Computed values

AgCo$_{3}$ (#221); MACE-MPA-0 (machine-learned potential); bulk elastic modulus: 167 GPa
Al$_{8}$PAs$_{7}$ (#6); GFN1-xTB (tight binding); bulk elastic modulus: 68 GPa
YLuTa$_{2}$O$_{8}$ (#3); SevenNet-l3i5 (machine-learned potential); bulk elastic modulus: 79 GPa
CSnO$_{4}$ (#4); DFT (PBE); bulk elastic modulus: 61 GPa
zinc monoxide (#225), at the lattice parameters of NiO; optB88-vdW; bulk elastic modulus: 287 GPa [measured: unstrained ZnO (hexagonal, P63mc): bulk modulus = 143 GPa (polycrystal, 293 K)]
Cd$_{3}$Al$_{2}$O$_{6}$ (#160); MACE-MPA-0 (machine-learned potential); bulk elastic modulus: 126 GPa
CoCu$_{5}$Sn$_{6}$ (#164); PET-OMat-S (machine-learned potential); bulk elastic modulus: 76 GPa
indium(II) telluride (#194), pressurized to 2 GPa; PBE+D4; bulk elastic modulus: 37 GPa [measured: InTe (I4/mcm): bulk modulus = 28.7 GPa (high-pressure diffraction)]